Computed values

crystal	space group	case	theory	volume [Å³/atom]	experiment
GaCu2BS4	I-4	ε_[100] = +4.5%, uniaxial	PET-OMAD-S+D3(BJ) (machine-learned potential)	16	-
tetrataenite (FeNi)	-	ε_[100] = +1.5%, uniaxial	r2SCAN	11	unstrained FeNi (P4/mmm): volume 11.49 Å³/atom (diffraction)